At the r2SCAN meta-GGA level, Ni2ZnP (nickel zinc phosphide) (space group Pmn21, no. 31) (spin polarisation off) shows a volume of 12.2 Å³/atom.
According to DFT-LDA, TlP6Br (space group Pc, no. 7) has a volume of 22.8 Å³/atom.
At the r2SCAN+U level, CsNi4F12 (space group R3) shows a formation energy of -2.14 eV/atom.
According to r2SCAN meta-GGA, YCu6O8 (yttrium copper oxide) (space group Fm-3m, no. 225) has a D_calc of 5.06 g/cc, an energy relative to competing phases of 52 meV per atom, an atomisation energy per atom of 4.59 eV/atom and a DOS at EF of 0.09 per eV per atom.
At the DFT (PBEsol) level, orthorhombic cesium dihydrogen arsenate shows a magnetization M of 0.00 μB/atom.
At the r2SCAN meta-GGA level, MgNiGe (magnesium nickel germanide) (space group Cmcm, no. 63) shows a magnetization M of 0.00 μB/atom.
At the PBEsol+DMFT at 600 K with a fixed double counting level, YCo3Ni2 (space group P6/mmm) (double counting: fixed, kelvin: 600) shows a magnetic-ion character at the poorer band edge in DMFT, set to 0 if gapless or if a wide band determines the gap of 0.0 %.
At the r2SCAN meta-GGA level, Fe2TiS4 (iron titanium sulfide) (space group I-42m, no. 121) shows a D_calc of 2.95 g/cc, an energy relative to competing phases of 116 meV per atom and an atomisation energy per atom of 4.53 eV/atom.
According to a Pourbaix diagram (r2SCAN, with tabulated energies of ions and oxides), TlTaO3 (space group Fd-3m) has a highest atomic fraction in aqueous or gaseous species (excluding O and H atoms) at pH 1 over the potential range −0.7 to 0.7 V of 50 %, a volume ratio of oxygen-containing solid products to the parent phase at its least stable potential between −0.7 and 0.7 V at pH 1 of 0.0 and a highest energy above the Pourbaix hull at pH 1 for potentials from −0.7 to 0.7 V of 0.22 eV/atom.
At the r2SCAN meta-GGA level, CaPt intermetallic (space group Cmcm, no. 63) shows a formation energy of -0.94 eV/atom.
According to r2SCAN meta-GGA, TiP2 (space group C2/m) has a magnetization M of 0.00 μB/atom.
At the HSE06 hybrid DFT level, FeTlCl3F (space group Pm, no. 6) shows a volume of 30.3 Å³/atom.